Computed values

1. rhombohedral RuLiO₃ [R3̄c]: r2SCAN volume 9.6 Å³ per atom
2. Y3Cu2Au [P4/mmm]: WC volume 20.7 Å³ per atom
3. Ga4NPAs2 [I-42m]: PET-MAD-S 1.6 (machine-learned potential) volume 18.8 Å³ per atom
4. PdAgSn2 [P-3m1]: MACE-MPA-0 (machine-learned potential) volume 22.5 Å³ per atom
5. Mn3SnN [Cmcm]: SevenNet-l3i5 (machine-learned potential) volume 12.3 Å³ per atom
6. Mo2As2P [Imm2]: PBEsol volume 16.7 Å³ per atom
7. monoclinic Ni₄PtPdCo₈ [Pm]: r2SCAN volume 11.5 Å³ per atom
8. monoclinic Ag₂KCs₃SbAs [Pm]: PBEsol volume 36.2 Å³ per atom
9. orthorhombic SnNiSc [Pnma]: r2SCAN volume 18.0 Å³ per atom [lab value: volume = 18.03 Å³/atom (diffraction)]
10. monoclinic Cs₆P₂Se₅S [Cm]: HSE06 volume 38.6 Å³ per atom
11. SrRhO6At [P312]: PET-MAD-S 1.6 (machine-learned potential) volume 15.0 Å³ per atom
12. rhombohedral BTO: SevenNet-l3i5 (machine-learned potential) volume 13.6 Å³ per atom [lab value: volume = 12.84 Å³/atom (diffraction)]
13. TiVWCo9 [R3m]: PET-OMat-S (machine-learned potential) volume 11.3 Å³ per atom
14. triclinic W₂O₃I₂Br₂ [P1]: rev-vdW-DF2 volume 24.7 Å³ per atom
15. triclinic HgZnCd₆S₆Te₂ [P1]: r2SCAN volume 27.0 Å³ per atom
16. monoclinic Zr₂HfS₂TeSe₃ [Cm]: rVV10 volume 26.1 Å³ per atom
17. Y2GaTe [R-3m]: r2SCAN volume 27.6 Å³ per atom
18. monoclinic AlNi₂P [P2₁/c]: MACE-MPA-0 (machine-learned potential) volume 12.5 Å³ per atom
19. AgHg2AlSe4 [I-42m]: PBEsol volume 26.4 Å³ per atom
20. triclinic Ir₄P₅N₃ [P1]: LDA volume 12.5 Å³ per atom
21. tetragonal CuMoTi₂ [P4/mmm]: EAM (force field) (remark: doubtful: it relaxed to a cell whose proportions differ from the given one's by over 8%) volume 15.8 Å³ per atom
22. monoclinic Ni₅Pt₂Fe₂ [C2/m]: r2SCAN volume 12.1 Å³ per atom
23. Cd2ZnS2Te [P3m1]: PBEsol volume 25.7 Å³ per atom
24. Sr8BiSb2AsBr4 [Pm]: PBEsol volume 34.9 Å³ per atom